DFT results

## Ag7Cd16InGa8S32 (Cm)
r2SCANh results
cell volume per atom: 23.6 Å3/atom

## ErNbO4 (erbium niobate) (#15)
r²SCAN results
cell volume per atom: 12.0 Å3/atom

## NiCu2Zn5 (#123)
r2SCAN+rVV10 results
cell volume per atom: 12.3 Å3/atom

## SrLa2Sc2O7 (#139)
HSE results
cell volume per atom: 14.1 Å3/atom

## ZrSnNb2(PO4)6 (R3)
r2SCANh results
cell volume per atom: 14.5 Å3/atom

## Zn2Sn2Sb3As (C2)
r2SCAN+rVV10 results
cell volume per atom: 29.5 Å3/atom

## Tb2MgPd2 (#127)
r²SCAN results
cell volume per atom: 22.2 Å3/atom
experiment: volume = 22.13 Å³/atom (diffraction)

## Sr11CaV24O72 (#6)
r²SCAN results
cell volume per atom: 12.4 Å3/atom

## Sc5Ge3 (#193)
r2SCAN+rVV10 results
cell volume per atom: 19.9 Å3/atom

## Ti8CN7 (#225), no spin
r²SCAN results
cell volume per atom: 9.6 Å3/atom

## ZrBi2 (#58)
r²SCAN results
cell volume per atom: 27.3 Å3/atom

## Cu4SbP10 (R3m)
r²SCAN results
cell volume per atom: 18.0 Å3/atom

## Mo24InSi7 (#204)
r²SCAN results
cell volume per atom: 14.8 Å3/atom

## HgZn7Ge8Te8O48 (#149)
r2SCANh results
cell volume per atom: 10.9 Å3/atom

## Sr3Pd4Sb4 (#71)
r²SCAN results
cell volume per atom: 23.9 Å3/atom

## NbCd8Zn7Si16P32 (C2)
r²SCAN results
cell volume per atom: 20.2 Å3/atom